First-principles data

Compound & Space group & Case & Functional & Remark & Result & observed \\
\hline
TiWS$_3$Te & P3m1, #156 & - & rVV10 & - & volume 20.8 Å³/atom & - \\
niobium monoarsenide (NbAs) & I4$_1$md, #109 & biaxially strained by -1% in the (110) plane & r2SCAN+rVV10 & - & calculated band gap 0.00 eV & unstrained NbAs (I41md): band gap = 0 eV (metallic, no gap) \\
Cu$_3$AuPd$_2$ & P4/mmm, #123 & - & PBEsol & - & resistivity times mean free path, ρλ (along c) 13.81 10⁻¹⁶ Ω m² & - \\
L12 HfPt3 & Pm-3m & - & GW (G0W0@PBEsol) & - & density of states within about 0.2 eV of the Fermi level 0.050 states/eV per atom & - \\
W$_2$Ru$_2$CN & I$\bar{4}$m2, #119 & - & PBEsol & - & volume 11.8 Å³/atom & - \\
ScSbNi$_2$O$_6$ & R3, #146 & (11$\bar{2}$0)-plane biaxial strain: -1.5%, cell clamped out of plane & SevenNet-l3i5 (machine-learned potential) & not the ground state & energy relative to the unstrained cell 6.160 meV/atom; mean in-plane stress, positive in tension -6.040 GPa & - \\
Ga$_2$AgZr & P4/mmm, #123 & - & r2SCAN+SOC & - & density of states within about 0.2 eV of the Fermi level 0.332 states/eV per atom; mean Fermi velocity 6.773 10⁵ m/s & - \\
SnInHf$_4$N$_2$ & P$\bar{6}$m2, #187 & - & PBEsol+SOC & doubtful: it includes the strain energy of another functional's geometry & formation energy -1.18 eV/atom & - \\
Sn3InO & Pm-3m & +2% biaxial strain in the (001) plane, other dimensions held & r2SCAN & - & lowest optical phonon at the zone centre (negative if imaginary) -229.5 cm⁻¹ & - \\
CrCo2Al & Fm-3m & - & PBEsol+DMFT & - & largest lasting moment of a d shell in the paramagnet 2.286 μB; largest instantaneous moment of a d shell 2.868 μB & - \\
Al$_2$SrTeSe$_3$ & Aem2, #39 & - & PBEsol & - & longitudinal speed of sound in a polycrystal 3.593 km/s; transverse speed of sound in a polycrystal 2.068 km/s; elastic Debye temperature 226.5 K & - \\
GaAuZr & C2/m, #12 & - & HSE06 & - & formation energy -0.62 eV/atom & - \\